| Compound | Space group | Case | Theory | Result | measured |
|---|---|---|---|---|---|
| Zn5MgS6 | Cm, no. 8 | Cu atom occupying a Zn lattice site (Cu_Zn) (site 4 of 5), 1 out of 15 | GGA-PBE | cell length a 14.36 Å; b 3.863 Å; c 9.233 Å; average distance from the impurity site to the 4 nearest atoms 2.318 Å; atomic volume change ΔΩ/Ω0 -0.569 % | - |
| alpha-V2O5 | - | - | SevenNet-0+D3(BJ) (machine-learned potential) | volume per atom 13.2 Å^3/atom | volume = 12.91 Å³/atom (diffraction) |
| Ga2TlLa3Mg3 | P3, no. 143 | neutral La-on-Mg antisite (La_Mg), calculated in a cell of 27 atoms | GGA-PBE | mean radial shift ⟨Δr⟩ of the defect's first neighbours (negative if inward) 0.069 Å; largest displacement of a host atom 0.181 Å | - |
| 2H-PbI2 | P-3m1, no. 164 | two-dimensional structure, 2-layer stack | r2SCAN+D3(BJ) | avg. NN distance rNN 3.244 Å; vertical height h between the lowest and highest atoms 10.84 Å; mean spacing of neighbouring layers 7.085 Å | - |